Computed values

cubic WO₂ (No. 225) (pressure: 6 GPa) was studied in GGA-PBEsol (remark: without LO-TO splitting), where its ω_max(Γ) equals 569 cm⁻¹.
Within SevenNet-0 (machine-learned potential), monoclinic RuVO₄ (No. 14) (remark: without LO-TO splitting) is found to have an ω_max(Γ) of 511 cm⁻¹.
Within LDA, tetragonal ZnCdO₂ (No. 123) (remark: without LO-TO splitting) is found to have an ω_max(Γ) of 513 cm⁻¹.
Within SevenNet-l3i5 (machine-learned potential), CoFePtNi (Pmmm) (remark: without LO-TO splitting) is found to have an ω_max(Γ) of 256 cm⁻¹.
Within GGA-PBEsol, trigonal Hg₃S₂Se (No. 156) (remark: without LO-TO splitting) is found to have an ω_max(Γ) of 271 cm⁻¹.
Within GGA-PBE, CdSiN2 (R3m) (remark: without LO-TO splitting) is found to have an ω_max(Γ) of 1041 cm⁻¹.
rhombohedral CdPbPSb (No. 160) was studied in PET-OMAD-S (machine-learned potential) (remark: without LO-TO splitting), where its ω_max(Γ) equals 263 cm⁻¹.
ThPt2Si2 (P4/nmm) (-1% biaxial strain in the (001) plane) was studied in GGA-PBEsol (remark: without LO-TO splitting), where its ω_max(Γ) equals 384 cm⁻¹.
Within MACE-MPA-0 (machine-learned potential), InAlO3 (Cm) (remark: without LO-TO splitting) is found to have an ω_max(Γ) of 690 cm⁻¹.
orthorhombic TaW (No. 65) (uniaxially strained by -1.5% along [100]) was studied in PET-OMAD-S (machine-learned potential) (remark: without LO-TO splitting), where its ω_max(Γ) equals 197 cm⁻¹.
Within MACE-MPA-0 (machine-learned potential), monoclinic SrSeS (No. 9) (with the lattice vectors of BaSeS) (remark: without LO-TO splitting) is found to have an ω_max(Γ) of 301 cm⁻¹.
Within PBE+D3(BJ), ceria (CeO₂) (uniaxially strained by +2% along [110]) (remark: without LO-TO splitting) is found to have an ω_max(Γ) of 418 cm⁻¹. Experimentally, unstrained CeO2 (cubic fluorite, Fm-3m) has a highest zone-centre phonon of 464 cm⁻¹ (ceramic, 300 K, Raman scattering).
Within GFN1-xTB (tight binding), zinc-blende AlAs (No. 216) (biaxially strained by -2% in the (001) plane) (remark: without LO-TO splitting) is found to have an ω_max(Γ) of 351 cm⁻¹. Experiment gives unstrained AlAs (zinc blende, F-43m) a highest zone-centre phonon of 363 cm⁻¹ (Raman).
Within PET-OMAD-S (machine-learned potential), α-Zr (P63/mmc) (remark: without LO-TO splitting) is found to have an ω_max(Γ) of 161 cm⁻¹.
tetragonal RbYCuN₂ (No. 115) was studied in SevenNet-0 (machine-learned potential) (remark: without LO-TO splitting), where its ω_max(Γ) equals 522 cm⁻¹.
trigonal Hg₂STe (No. 156) was studied in PET-MAD-S 1.6+D3(BJ) (machine-learned potential) (remark: without LO-TO splitting), where its ω_max(Γ) equals 243 cm⁻¹.
Within GGA-PBEsol, hexagonal VAl (No. 187) (biaxially strained by +4.5% in the (0001) plane) (remark: without LO-TO splitting) is found to have an ω_max(Γ) of 369 cm⁻¹.
L12 TiZn₃ was studied in GGA-PBEsol (remark: without LO-TO splitting), where its ω_max(Γ) equals 265 cm⁻¹.
Within GGA-PBEsol, tetragonal MnFe₃ (No. 123) (remark: without LO-TO splitting) is found to have an ω_max(Γ) of 295 cm⁻¹.
hexagonal Nb₄C₃Ge (No. 194) was studied in PET-OMat-S (machine-learned potential) (remark: without LO-TO splitting), where its ω_max(Γ) equals 638 cm⁻¹.
orthorhombic KLiAu₂S₂ (No. 38) (biaxially strained by +0.8% in the (001) plane) was studied in GGA-PBE (remark: without LO-TO splitting), where its ω_max(Γ) equals 321 cm⁻¹.
rhombohedral Sc₂In₂AlN₅ (No. 160) was studied in MACE-MPA-0 (machine-learned potential) (remark: without LO-TO splitting), where its ω_max(Γ) equals 599 cm⁻¹.
Within GGA-PBE, Mg2Pb (Fm-3m) (+2% uniaxial strain along [110], other dimensions held) (remark: without LO-TO splitting) is found to have an ω_max(Γ) of 223 cm⁻¹.
cubic Si (No. 206) was studied in r²SCAN (remark: without LO-TO splitting), where its ω_max(Γ) equals 454 cm⁻¹. When Si (diamond, Fd-3m) is measured, the highest zone-centre phonon is 519.5 cm⁻¹ (Raman).
zinc-blende InAs (biaxially strained by +2% in the (001) plane) was studied in GFN1-xTB (tight binding) (remark: without LO-TO splitting), where its ω_max(Γ) equals 225 cm⁻¹. Experimentally, unstrained InAs (F-43m) has a highest zone-centre phonon of 214.8 cm⁻¹.
Within MEAM (force field), rock-salt AlN (biaxially strained by -1% in the (001) plane) (remark: without LO-TO splitting) is found to have an ω_max(Γ) of 506 cm⁻¹. Experimentally, AlN (F-43m) has a highest zone-centre phonon of 646 cm⁻¹ (film, infrared spectroscopic ellipsometry).
Within PBEsol+D3, trigonal Zn₂SeTe (No. 156) (biaxially strained by +2% in the (0001) plane) (remark: without LO-TO splitting) is found to have an ω_max(Γ) of 228 cm⁻¹.
Within EAM (force field), hcp Cu (remark: without LO-TO splitting) is found to have an ω_max(Γ) of 263 cm⁻¹.
tetragonal K₂ClF (No. 123) was studied in GGA-PBE (remark: without LO-TO splitting), where its ω_max(Γ) equals 205 cm⁻¹.
rhombohedral Li₇Ag₂N₃ (No. 166) was studied in MACE-MPA-0+D3(BJ) (machine-learned potential) (remark: without LO-TO splitting), where its ω_max(Γ) equals 744 cm⁻¹.
Within GGA-PBE, RbCl (Pm-3m) (+3% biaxial strain in the (111) plane) (remark: without LO-TO splitting) is found to have an ω_max(Γ) of 100 cm⁻¹. Experimentally, RbCl (Fm-3m) has a highest zone-centre phonon of 118 cm⁻¹ (film, far-infrared transmission).
tetragonal Zn₂CdSnO₄ (No. 99) was studied in MACE-MPA-0 (machine-learned potential) (remark: without LO-TO splitting), where its ω_max(Γ) equals 528 cm⁻¹.